Simulation summary

HfZrTiTeS5 (P1) by rVV10 => highest zone-centre vibration of the computed cell 310.1 cm⁻¹, energy of mixing from HfZrTiS6 and HfZrTiTe6 in the R3 structure 9.721 meV/atom, hole mass (harmonic mean over directions) 0.450 m_e
open-framework silicon (Si24), biaxial ε_∥ = +1%, (010) plane by SevenNet-0 (machine-learned potential) => volume 22.3 Å³/atom; vs experiment: unstrained Si (Fd-3m): volume 20.02 Å³/atom (298 K, diffraction)